LDA gives Cd2SeTe (P4/mmm) a N(E) within ~0.2 eV of E_F of 0.433 states/eV per atom and a mean Fermi speed of 4.686 10⁵ m/s.
PBEsol gives V2FeNiS2 (Pm) a N(E) within ~0.2 eV of E_F of 0.883 states/eV per atom, a spin polarisation near the Fermi level of -3.07 % and a maximum spin magnetic moment on a single atom of 1.183 μ_B.
WC predicts that Mn2AuZn (P4/mmm) (+2.25% uniaxial strain along [110]) (remark: not the ground state) has a N(E) within ~0.2 eV of E_F of 0.604 states/eV per atom, a mean Fermi speed of 4.585 10⁵ m/s, a spin polarisation near the Fermi level of -44.76 % and a maximum spin magnetic moment on a single atom of 3.745 μ_B.
PBE predicts that CoPt (Pm-3m) has a N(E) within ~0.2 eV of E_F of 1.625 states/eV per atom, a mean Fermi speed of 2.536 10⁵ m/s, a spin polarisation near the Fermi level of -86.49 % and a maximum spin magnetic moment on a single atom of 1.967 μ_B. In experiments on CoPt (P4/mmm), the ordered moment is 1.7 μB (powder, for Co, neutron diffraction).